Simulation summary

Compound & Space group & Case & Method & Remark & Highest optical phonon frequency at Γ [cm^-1] & observed \\
\hline
CaF2-type CoSi2 & - & ε_[111] = +2%, uniaxial & SevenNet-0 (machine-learned potential) & without LO-TO splitting & 324 & - \\
InGaAl2N4 & P-4m2 & - & PBE & without LO-TO splitting & 739 & - \\
trigonal Te & - & -1.5% equibiaxial strain in (0001) & PET-OMat-S+D3(BJ) (machine-learned potential) & without LO-TO splitting & 134 & unstrained Te (P3221): highest zone-centre phonon = 141 cm⁻¹ (Raman at room temperature) \\
half-Heusler TaFeSb & - & - & r²SCAN & without LO-TO splitting & 275 & - \\
HfTiZr2O8 & Immm & - & PET-OMAD-S (machine-learned potential) & without LO-TO splitting & 772 & - \\
rock-salt ZrN & - & - & rev-vdW-DF2 & without LO-TO splitting & 494 & - \\
TlRbH2 & P4/mmm & - & PET-OMat-S (machine-learned potential) & without LO-TO splitting & 693 & - \\
TiNbRu2 & P4/mmm & ε_[110] = -0.75%, uniaxial & r²SCAN & without LO-TO splitting & 305 & - \\